{"compound": "KPb2", "space_group": "#140", "method": "PBE", "cell volume per atom [Å3/atom]": 42.3, "lab value": "KPb2 (P63/mmc): volume = 34.44 Å³/atom (diffraction)"}
{"compound": "Tl2MnO3", "space_group": "#74", "method": "r²SCAN+U", "cell volume per atom [Å3/atom]": 17.9}